Dy2BiO2 (I4/mmm): theory against experiment

Lattice constant a: calculated: PBEsol 3.839 Å | experiment: 3.879 Å (ThCr2Si2 type, excess O incorporated, nominal Dy2O2Bi + 0.5 CaO, powder XRD Rietveld); 3.876 Å (powder); 3.882 Å (ThCr2Si2 type, polycrystal, nominal O amount 1.4, powder XRD Rietveld)
Lattice constant c: calculated: PBEsol 13.42 Å | experiment: 13.233 Å (ThCr2Si2 type); 13.273 Å (ThCr2Si2 type, polycrystal, nominal O amount 1.3, powder XRD Rietveld); 13.303 Å (ThCr2Si2 type, excess O incorporated, nominal Dy2O2Bi1.2 + 0.5 CaO, powder XRD Rietveld); 13.23 Å (powder)
Band gap: calculated: PBEsol 0.00 eV; HSE06 0.00 eV; EV93 0.00 eV; WC 0.00 eV | experiment: 0 eV (ThCr2Si2 type, a metal, no gap)